Computed values

Compound, Symmetry, Case, Theory, Remark, Result, measured
LaAlCO, "R3̄m, no. 166", -, DFT (r2SCAN), -, electron band mass 0.38 m_e, -
MgZnHgO3, P2/m, -1% uniaxial strain along [001], DFT (r2SCAN), -, "elastic strain energy 0.206 meV atom⁻¹; σ (uniaxial, tension positive) -0.558 GPa", -
PtTiNb2S8, P3m1, -1.2% biaxial strain in the (0001) plane, r²SCAN+D3(BJ), -, frequency of the lowest Γ-point optical mode (negative values denote imaginary frequencies) 21.61 cm-1, -
Ti2AgAl3, P2/m, -, SevenNet-l3i5 (machine-learned potential), -, volume per atom 16.4 Å³ per atom, -
Cs₂Rb₂AuBr₃, "Cmmm, no. 65", -, DFT (r2SCAN), -, mass per unit volume 3.990 g/cm³; mean nearest-neighbour distance 3.554 Å; a 10.09 Å; unit-cell edge length b 14.33 Å; c-axis length 5.030 Å; average distance from Cs to its 6 nearest neighbors 3.568 Å, -
Ca₃W₂N₆, "I4/mmm, no. 139", (001) in-plane biaxial strain of -1.2%, PET-MAD-S 1.6 (machine-learned potential), -, volume per atom 13.2 Å³ per atom, -
I₈Br₃Cl, "P1, no. 1", -, rVV10, -, E_f -0.49 eV per atom, -
barium iron tantalate (Ba₂FeTaO₆), "Fm3̄m, no. 225", -, DFT-PBEsol, not the ground state, maximum atom-resolved spin moment 3.910 Bohr magnetons, -
ordered SrZnGe₀.₅Sn₀.₅, "P6̄m2, no. 187", -, DFT-PBEsol, -, compression modulus 46 GPa, -
L21 ScCo₂Sn, -, -, hybrid DFT (HSE06), doubtful, volume per atom 16.2 Å³ per atom, volume = 14.81 Å³/atom (diffraction)
In2GaSb3, I-4m2, -, DFT (LDA), -, frequency of the lowest Γ-point optical mode (negative values denote imaginary frequencies) 39.00 cm-1, -
ordered GeSe₀.₅Te₀.₅, "R3m, no. 160", -, rVV10, -, volume per atom 28.4 Å³ per atom, -
ordered Mg₀.₅Zn₀.₅O, "P4/mmm, no. 123", periodic 1/1 multilayer, DFT (r2SCAN), -, calculated E_gap 2.31 eV, "Mg0.5Zn0.5O (alloy, P63mc): band gap = 4.5 eV (film)"
NbMo, "Imma, no. 74", -, r²SCAN-L, -, DOS within ~0.2 eV of E_F 0.613 states/eV per atom; Fermi velocity averaged over the Fermi surface 6.366 10⁵ m/s; energy relative to the CsCl-type phase 7.19 meV atom⁻¹, -
WNi₂Au, "P4/mmm, no. 123", -, MACE-MPA-0 (machine-learned potential), -, Hill-averaged shear modulus G_H 65.58 GPa; E_VRH 177.2 GPa; elastic stiffness constant C11 320.2 GPa; elastic stiffness constant C12 139.4 GPa; elastic stiffness constant C13 156.0 GPa; elastic stiffness constant C33 248.2 GPa, -
IrPdNi₂Si₂, "P4mm, no. 99", -, DFT-PBEsol, -, E_f -0.65 eV per atom, -